DFT results

With HSE, we obtain for the (110) surface plane of rock-salt tin(II) selenide (t$_{film}$ = 6.4 Å) a calculated bandgap energy of 0.00 eV. When bulk SnSe (Pnma) is measured, the band gap is 0.85 eV (300 K, infrared absorption edge).

With LDA, we obtain for PbS$_2$Se$_2$Sn$_3$ (No. 123) a calculated bandgap energy of 0.00 eV.

With PBE+D3(BJ), we obtain for the (001) surface of AgO (P21/c) (10.7 Å film) (remark: doubtful: the gap is so narrow that the bands may be crossed or inverted) a calculated bandgap energy of 0.03 eV. When bulk AgO (monoclinic, P21/c) is measured, the band gap is 0.7 eV.

Calculations on wurtzite magnesia with HSE yield a calculated bandgap energy of 5.11 eV. Measurements on MgO (rock-salt, Fm-3m) find a band gap of 7.8 eV (approximate).

With GGA-PBE, we obtain for Ag$_2$AuC$_6$N$_6$Rb$_3$ (No. 2) a calculated bandgap energy of 3.26 eV.

With HSE, we obtain for zinc-blende CdTe (F-43m) a calculated bandgap energy of 1.44 eV. When it is measured, the band gap is 1.44 eV (cubic, direct).

With PBE0@PBE, we obtain for O$_2$Rb$_2$Sn (No. 19) a calculated bandgap energy of 3.78 eV.

Calculations on a (0001)-oriented slab of Mo$_3$Sn (thickness ≈ 9 Å) with GGA-PBEsol yield a calculated bandgap energy of 0.00 eV.

With HSE06@PBE, we obtain for the (11$\bar{2}$0) surface plane of ordered Mg$_{0.5}$Zn$_{0.5}$O (No. 156) (t$_{film}$ = 9.8 Å) a calculated bandgap energy of 3.86 eV. Experiment gives Mg0.5Zn0.5O (alloy) a band gap of 4.5 eV (film, metastable solid solution).

Calculations on the (010) surface plane of elemental gallium-I (t$_{film}$ = 3.9 Å) with r2SCAN+D3(BJ) yield a calculated bandgap energy of 0.00 eV. When bulk Ga (Cmce) is measured, the band gap is 0 eV (a metal, no gap).

Calculations on As$_5$Ga$_6$N (No. 157) with r²SCAN (remark: doubtful: the gap is so narrow that the bands may be crossed or inverted) yield a calculated bandgap energy of 0.14 eV.

With GGA-PBE, we obtain for the (001) surface plane of pyrite iridium(IV) sulfide (t$_{film}$ = 5.7 Å) a calculated bandgap energy of 0.00 eV. Experiment gives IrS2 (orthorhombic, Pnma) an optical gap of 0.9 eV (polycrystal, p-type).

With GGA-PBEsol, we obtain for the (11$\bar{2}$0) surface plane of vanadium aluminium carbide MAX phase (t$_{film}$ = 7.2 Å) a calculated bandgap energy of 0.00 eV. In experiments on bulk V2AlC (MAX phase, P63/mmc), the band gap is 0 eV (a metal, no gap).

Calculations on the (100) surface plane of zirconium orthogermanate (No. 12) (t$_{film}$ = 16.9 Å) with HSE06@PBE yield a calculated bandgap energy of 5.26 eV.

With r²SCAN, we obtain for Cd4SSeTe2 (R3m) a calculated bandgap energy of 0.50 eV.

Calculations on the (100) surface plane of LaNi$_2$Si$_2$ (No. 139) (t$_{film}$ = 4.1 Å) with GGA-PBE yield a calculated bandgap energy of 0.00 eV.